Computed values

Calculations on Rb2KInBr4 (P2/m) with MACE-MPA-0 (machine-learned potential) yield a lowest zone-center optical phonon frequency (negative if imaginary) of 14.92 cm^-1. Calculations on Hf2RuCu (Fm-3m) with DFT (PBEsol) yield a c44 of 69.60 GPa, an isotropic Poisson ratio (VRH) of 0.373, a polycrystalline longitudinal elastic wave velocity vl of 4.271 km s⁻¹, a transverse acoustic velocity vT in polycrystalline form of 1.921 km s⁻¹ and a Debye temperature ΘD from the average sound velocity of 253.1 K. With DFT (PBEsol), we obtain for TaVCu6Zn4 (I4/mmm) an atomic volume of 12.6 Å³ per atom. With DFT (PBEsol), we obtain for Li2AgBiF6 (R3) an E_form of -2.30 eV per atom. In the lab, BaSO4 (Pnma) shows a volume of 14.46 Å³/atom (diffraction). With DFT (PBEsol), we obtain for BaSO4 (Cmcm) an atomic volume of 16.7 Å³ per atom. Calculations on NiCuIn (F-43m) with DFT (PBEsol) yield a density of states within about 0.2 eV of the Fermi energy of 0.523 states/eV per atom, an average electron speed at the Fermi level of 7.204 10⁵ m/s, a ħω_p (directional average) of 7.039 eV and a direction-averaged resistivity scaling figure of merit (ρ0λ) of 7.763 10⁻¹⁶ Ω m². Calculations on MnNi5 (P2/m) with DFT (r2SCAN) yield an a-axis length of 3.530 angstrom, a lattice parameter b of 3.535 angstrom, a lattice parameter c of 5.561 angstrom, a crystallographic density Dx of 8.793 g/cm³, a mean nearest-neighbor separation of 2.465 angstrom and a mean separation ⟨d⟩ between manganese and its 12 closest neighbors of 2.506 angstrom. Calculations on Ca4As2ClBr (P2/m) with DFT (r2SCAN) yield a crystallographic density Dx of 3.209 g/cm³, a mean nearest-neighbor separation of 2.949 angstrom, an a-axis length of 7.341 angstrom, a lattice parameter b of 4.289 angstrom, a lattice parameter c of 7.428 angstrom and a cell angle beta (conventional cell) of 109.7 degrees. With PET-OMAD-S (machine-learned potential), we obtain for Hf2MoPt (Fm-3m) an E_form of -0.61 eV per atom. With DFT (r2SCAN), we obtain for Mg2Cd4TeSSe4 (C2/m) ((001) in-plane biaxial strain of -2.25%, no out-of-plane cell relaxation) a lowest zone-center optical phonon frequency (negative if imaginary) of 41.31 cm^-1. Calculations on LaRu2Si2N (I4/mmm) (uniaxial strain ∥ [110]: -1.5%) with r²SCAN+SOC yield an atomic volume of 15.9 Å³ per atom. Calculations on SrAl2C2 (P-3m1) (+2.4% biaxial strain parallel to (0001)) with DFT-LDA yield an energy difference ΔE with respect to the unstrained lattice of 14.44 meV atom⁻¹ and an average in-plane stress (tensile positive) of 6.794 GPa. Calculations on LuScGe2O7 (C2) with DFT (r2SCAN) yield an avg. NN distance at the Lu site (6 neighbors) of 2.242 angstrom. With hybrid DFT (HSE06), we obtain for Ag3Pd (I4/mmm) a theoretical energy band gap of 0.00 eV. Calculations on Ta4ON (I-4m2) with r²SCAN+rVV10 yield a density of states within about 0.2 eV of the Fermi energy of 0.394 states/eV per atom. With DFT (PBEsol), we obtain for Cd2HgS2Te (P3m1) a bulk modulus of 52 GPa. Calculations on MgGeN2 (I-42d) with WC yield an E_form of -0.78 eV per atom. With DFT (PBEsol), we obtain for ZrNbAlC (P-3m1) (remark: without LO-TO splitting) a top zone-centre optical mode of 627 cm^-1. Calculations on Gd3HfO (P-4m2) with PBEsol+U yield a density of states within about 0.4 eV of the Fermi energy of 0.901 states/eV per atom and a maximum site-projected spin moment of 6.984 μ_B. Calculations on ordered CaIn1.5Ga0.5Te4 (Pm) (+3.6% biaxial strain parallel to (010)) with optPBE-vdW yield an energy difference ΔE with respect to the unstrained lattice of 14.92 meV atom⁻¹ and an average in-plane stress (tensile positive) of 1.776 GPa. Calculations on Na2HPS4 (Cm) with DFT (r2SCAN) yield an εs of 6.5. Calculations on ordered Sc0.2Ga0.6In0.2N (Imm2) with DFT (PBEsol) yield an electron effective mass of 0.47 mₑ. Calculations on HgZn4Se2Te3 (R3m) (-1.2% uniaxial strain along [11-20]) with Stillinger-Weber (force field) yield a lowest zone-center optical phonon frequency (negative if imaginary) of 29.26 cm^-1. With DFT (r2SCAN), we obtain for AgCuZn2 (P4/mmm) a ρλ figure of merit for basal-plane transport of 7.832 10⁻¹⁶ Ω m² and an out-of-plane (c-axis) ρλ product of 9.084 10⁻¹⁶ Ω m².